{"compound": "orthorhombic W3Al2O12", "method": "B3LYP", "highest phonon at Γ with LO-TO splitting [cm⁻¹]": 1057}
{"compound": "MgCu2-type Al2Ce", "method": "B3LYP", "net moment [μB per atom]": 0.36}
{"compound": "B1 CrN", "expt.": "CrN (Fm-3m): C11 = 540 GPa (film, X-ray diffraction strain analysis of a polycrystalline coating)", "method": "optB86b-vdW", "remark": "in the listed cell's axes, as a mean over any domains of the calculated Pmmn structure", "elastic constant C11 [GPa]": 576, "elastic constant C12 [GPa]": 108, "elastic constant C13 [GPa]": 108, "elastic constant C33 [GPa]": 576, "elastic constant C44 [GPa]": 120, "elastic constant C66 [GPa]": 120}
{"compound": "D03 Fe3Si", "expt.": "volume = 11.34 Å³/atom (diffraction)", "method": "vdW-DF2", "volume [Å³ per atom]": 11.6}
{"compound": "BaNd2ZnO5", "space_group": "I4/mcm", "method": "DFT-PBE", "remark": "of the electrons alone, at long wavelengths", "refractive index": 2.19, "birefringence": 0.0193}
{"compound": "GaF3", "space_group": "No. 167", "system": "on the r2SCAN structure", "expt.": "band gap = 9.8 eV", "method": "r2SCAN0", "calculated band gap [eV]": 9.14}
{"compound": "danburite (CaSi2B2O8)", "method": "PBE+D3", "energy of formation [eV per atom]": -2.81}
{"compound": "PdH", "space_group": "Fm-3m", "expt.": "bulk modulus = 130 GPa (298 K, DAC XRD compression)", "method": "rVV10", "bulk modulus [GPa]": 166}
{"compound": "Sr2Si5N8", "space_group": "Pmn21", "method": "SCAN", "lattice constant a [Å]": 5.695, "lattice constant b [Å]": 6.821, "lattice constant c [Å]": 9.311}
{"compound": "CdSc2S4", "space_group": "Fd-3m", "expt.": "optical gap = 2.3 eV (spinel, optical absorption)", "method": "DFT-HSE06", "calculated least direct gap [eV]": 1.98}
{"compound": "D023 Al3Zr", "space_group": "No. 139", "expt.": "volume = 17.28 Å³/atom (diffraction)", "method": "r2SCAN0", "volume [Å³ per atom]": 17.1}
{"compound": "NbAu2", "space_group": "P6/mmm", "method": "DFT-PBEsol", "energy of formation [eV per atom]": -0.20}
{"compound": "Nb2Mn4O9", "space_group": "No. 165", "method": "RPBE", "electronic permittivity": 6.73}
{"compound": "cubic Laves phase Pt2Nd", "expt.": "volume = 18.98 Å³/atom (diffraction)", "method": "DFT (LDA)", "volume [Å³ per atom]": 18.6}
{"compound": "VAgK2S4", "space_group": "No. 70", "method": "revPBE", "calculated band gap [eV]": 1.36}
{"compound": "Co2Si", "space_group": "Pnma", "method": "BEEF-vdW", "net moment [μB per atom]": 0.34}
{"compound": "C15 ScAl2", "space_group": "Fd-3m", "method": "optB86b-vdW", "volume [Å³ per atom]": 17.9}
{"compound": "zircon-type YPO4", "expt.": "a = 6.88 Å (H0_3 type)", "method": "DFT-PBE", "lattice constant a [Å]": 6.976, "lattice constant c [Å]": 6.055}
{"compound": "B2 MgY", "expt.": "volume = 27.37 Å³/atom (diffraction)", "method": "rVV10", "volume [Å³ per atom]": 27.2}
{"compound": "In2Ag2GeSe6", "space_group": "No. 9", "expt.": "volume = 25.76 Å³/atom (diffraction)", "method": "DFT-r2SCAN", "volume [Å³ per atom]": 26.9}
{"compound": "euclase (BeAlSiO5H)", "method": "BEEF-vdW", "isotropic shear modulus [GPa]": 92.6, "isotropic Young's modulus [GPa]": 229, "isotropic Poisson's ratio": 0.235, "elastic constant C11 [GPa]": 267, "elastic constant C12 [GPa]": 74.4, "elastic constant C13 [GPa]": 95.8}
{"compound": "cubic HgTe", "space_group": "No. 216", "expt.": "volume = 33.85 Å³/atom (diffraction)", "method": "DFT (LDA)", "volume [Å³ per atom]": 33.3}
{"compound": "skutterudite Ru4PrP12", "expt.": "bulk modulus = 207 GPa (give or take 12, at room temperature, by x-ray diffraction under pressure, on a powder)", "method": "AM05", "bulk modulus [GPa]": 181}
{"compound": "Ba2ZrS4", "space_group": "I4/mmm", "method": "DFT-HSE06", "calculated band gap [eV]": 1.37}
{"compound": "tetragonal KN3", "space_group": "I4/mcm", "expt.": "electronic permittivity = 2.3", "method": "DFT (LDA)", "electronic permittivity": 2.77}
{"compound": "ZnNa2Ge2Se6", "space_group": "No. 140", "expt.": "a = 7.757, c = 18.734 Å (293 K, diffraction)", "method": "r2SCAN+D4", "lattice constant a [Å]": 7.770, "lattice constant c [Å]": 18.750}
{"compound": "erlichmanite (OsS2)", "system": "on the r2SCAN structure", "expt.": "optical gap = 2.0 eV (298 K)", "method": "G0W0 from HSE06", "calculated band gap [eV]": 0.72}
{"compound": "Rb2Zn3Se4O12", "space_group": "No. 14", "method": "B3LYP", "lattice constant a [Å]": 14.375, "lattice constant b [Å]": 7.332, "lattice constant c [Å]": 15.281, "cell angle β [degrees]": 94.98}
{"compound": "Ca2Ge", "space_group": "Pnma", "method": "DFT-r2SCAN", "energy of formation [eV per atom]": -0.72}
{"compound": "cyanospinel K2HgC4N4", "expt.": "a = 12.79 Å (H1_1 (spinel type), diffraction)", "method": "DFT (LDA)", "lattice constant a [Å]": 12.434}
{"compound": "pyrite-type MnTe2", "space_group": "No. 205", "expt.": "ordered moment = 5 μB (pyrite, for Mn)", "method": "B3LYP", "spin moment of Mn [μB]": 4.53}
{"compound": "Re2P", "space_group": "No. 62", "method": "DFT-PBEsol", "isotropic shear modulus [GPa]": 199, "isotropic Young's modulus [GPa]": 495, "isotropic Poisson's ratio": 0.246, "elastic constant C11 [GPa]": 677, "elastic constant C12 [GPa]": 221, "elastic constant C13 [GPa]": 207}